DFT results

rev-vdW-DF2 predicts that C2N2 in Pbca (at 0.5 GPa) has a V/N of 15.4 Å^3/atom. As measured, C22H8S6 (P-1) at ambient pressure has a volume of 12.17 Å³/atom (298 K, diffraction). PBEsol+D3(BJ) gives triclinic C22H8S6 in P-1 (at 1 GPa) a V/N of 10.6 Å^3/atom. Experiment gives unstrained SeO2 (P42/mbc) a volume of 14.75 Å³/atom (286 K, diffraction). rev-vdW-DF2 gives orthorhombic SeO2 in Pmc21 (-1.5% equibiaxial strain in (100)) (remark: doubtful: it relaxed to a cell whose proportions differ from the given one's by over 8%) a V/N of 13.8 Å^3/atom. GGA-PBEsol predicts that Pb2SnCdTe4 in R3m (R3m order with 10% unlike pairs) has a V/N of 31.1 Å^3/atom. r²SCAN predicts that orthorhombic Cu2ZnGeS4 in Ama2 has a V/N of 18.9 Å^3/atom. In the lab, YTe (Fm-3m) shows a volume of 28.30 Å³/atom (diffraction). DFT-LDA predicts that B1 YTe has a V/N of 27.4 Å^3/atom. In experiments on unstrained C14H14N4O6 (P-1), the volume is 9.09 Å³/atom (100 K, diffraction). HSE06+D3 gives triclinic C14H14N4O6 in P-1 (uniaxially strained by +1.2% along [010]) a V/N of 9.0 Å^3/atom. PET-OMat-S (machine-learned potential) predicts that cubic intermetallic TiCoBi in F-43m has a V/N of 18.3 Å^3/atom.